Simulation summary

MgGeN2 (magnesium germanium nitride) (R3m, rhombohedral) was studied in DFT-HSE06, where its calculated min. direct gap equals 1.276 eV. Experimentally, MgGeN2 (Pna21) has a band gap of 4.28 eV (film, optical transmittance).

Zn2SnGeO6 (R3, rhombohedral) (+2.4% biaxial strain in the (0001) plane) was studied in DFT (LDA), where its a equals 5.224 angstrom, its unit cell dimension c equals 13.36 angstrom, its mass per unit volume equals 6.598 g/cc, its average nearest-neighbor distance equals 1.951 angstrom, its shortest bond length from Ge to its first coordination sphere equals 1.895 angstrom and its maximum first-shell bond length around germanium equals 1.966 angstrom.

Within DFT-r2SCAN, W2MoReTe8 (Pm, monoclinic) is found to have an average DOS within approximately ±0.4 eV of the Fermi level of 0.349 states/eV per atom.

Within DFT (LDA), Hf2MoN3 (P-3m1, trigonal) (remark: doubtful: it includes the strain energy of another functional's geometry) is found to have a formation energy of -1.59 eV atom⁻¹.

LiCa2LuTi4O12 (I4/mmm, tetragonal) (at 4 GPa) was studied in B3LYP, where its calculated min. direct gap equals 3.871 eV.

Within SevenNet-0 (machine-learned potential), HfTa3C4 (Pm-3m, cubic) is found to have a bulk elastic modulus of 318 GPa.

Within DFT (LDA), ordered Sn0.5Si0.5C (P-6m2, hexagonal) is found to have an average volume per atom of 16.2 Å3/atom.

Within SevenNet-l3i5 (machine-learned potential), PbAl2HfO6 (P-3m1) is found to have a single-crystal elastic constant C44 of 78.58 GPa.

Within PBE+D3(BJ), InAlSe2Te (Cm, monoclinic) is found to have a shortest bond length from Te to its first coordination sphere of 2.822 angstrom and a maximum first-shell bond length around tellurium of 3.249 angstrom.

Fe3Ni2 (P4/mmm) was studied in DFT-PBE, where its magnetic moment equals 1.80 μB per atom. Experimentally, Fe0.6Ni0.4 (alloy, Fm-3m) has a saturation moment per atom of 1.78 μB (magnetisation).

BiSb5Se6 (P3m1) (on the lattice of BiSb5Te6) was studied in r2SCAN+rVV10 (remark: doubtful), where its average DOS within approximately ±0.4 eV of the Fermi level equals 0.122 states/eV per atom.

Within WC, GaBN2 (R3m) is found to have a lowest optical phonon frequency at Γ (imaginary shown as negative) of 252.2 cm-1.